Calculated properties

r²SCAN run on Ti6N (titanium nitride) (R-3) finished: volume = 15.4 Å³/atom
r²SCAN run on Ni2Sb2Te5 (P3) finished: volume = 28.1 Å³/atom
r²SCAN+rVV10 run on AuNbSe4 (P21/c), no spin finished: volume = 22.5 Å³/atom
r²SCAN run on LaW2N3 (Cmmm) finished: volume = 14.0 Å³/atom
GGA-PBEsol run on ThFe2GeC (Cmcm) finished: volume = 14.2 Å³/atom
r²SCAN+rVV10 run on Hg3(BH4)2Te2 (I213) finished: volume = 15.6 Å³/atom
r²SCAN run on YNi3Al4O12 (yttrium nickel aluminum oxide) (Im-3) finished: volume = 8.9 Å³/atom
r²SCAN run on intermetallic VCo4Be20Al5 (I-4) finished: volume = 9.0 Å³/atom
r²SCAN+rVV10 run on ordered MgTe0.75S0.25 (Amm2) finished: volume = 31.4 Å³/atom
r²SCAN+rVV10 run on intermetallic MoMnRu6 (P-6m2) finished: volume = 13.6 Å³/atom
r²SCAN run on CoFe3Te4 (cobalt iron telluride) (P2/m) finished: volume = 20.7 Å³/atom
r²SCAN+U run on MnScThO5 (manganese scandium thorium oxide) (Pc) finished: volume = 12.3 Å³/atom
r²SCAN run on CaV4CoInSi (Cmcm) finished: volume = 16.9 Å³/atom
r²SCAN+rVV10 run on AlCrGeSe5 (P2/c) finished: volume = 25.5 Å³/atom
r²SCAN run on MnAg2Au2 (C2/m) finished: volume = 17.0 Å³/atom
r²SCAN run on tP4-B2CO finished: volume = 6.4 Å³/atom
r²SCAN+rVV10 run on AgTiF6 (silver titanium fluoride) (P4/m) finished: volume = 15.6 Å³/atom; vs measured: AgTiF6 (P-1): volume 14.10 Å³/atom (diffraction)
r²SCAN+rVV10 run on PtSnO (platinum tin oxide) (P-1) finished: volume = 15.0 Å³/atom
r²SCAN run on Mn6PtSi (manganese platinum silicide) (P-6m2) finished: volume = 14.3 Å³/atom
r²SCAN+U run on LiMn4O8 (lithium manganese oxide) (Cm) finished: volume = 10.5 Å³/atom; vs measured: LiMn4O8 (P213): volume 10.42 Å³/atom (293 K, diffraction)
r²SCAN+rVV10 run on Ti3Cu3Sb4 (titanium copper antimonide) (P3m1) finished: volume = 19.5 Å³/atom
r²SCAN+rVV10 run on GaTaMoO7 (P21/c), no spin finished: volume = 11.1 Å³/atom
r²SCAN run on ZnAl2SiO6 (P-31m) finished: volume = 10.0 Å³/atom
r²SCAN run on Sr4Y4Mn2Fe2GaZr3O24 (Cc) finished: volume = 12.2 Å³/atom
r²SCAN run on Ti11B18C2 (P-6m2) finished: volume = 8.7 Å³/atom
r²SCAN run on Ga8Si (gallium silicide) (I4/mmm) finished: volume = 18.4 Å³/atom
r²SCAN run on intermetallic Fe7GaAl4 (P-3m1) finished: volume = 12.6 Å³/atom
r²SCAN run on intermetallic ThZr5Ni2 (P21/m) finished: volume = 21.1 Å³/atom
r²SCAN run on ScMn3Si (Cmcm) finished: volume = 15.1 Å³/atom
r²SCAN+U run on Sr3NiO4 (strontium nickel oxide) (C2/m), without spin polarization finished: volume = 14.9 Å³/atom
r²SCAN+U run on CuIn2O4 (Imma) finished: volume = 12.7 Å³/atom; vs measured: CuIn2O4 (I4/mmm): volume 13.51 Å³/atom (diffraction)
r²SCAN run on intermetallic LiNbFeGa (F-43m) finished: volume = 13.3 Å³/atom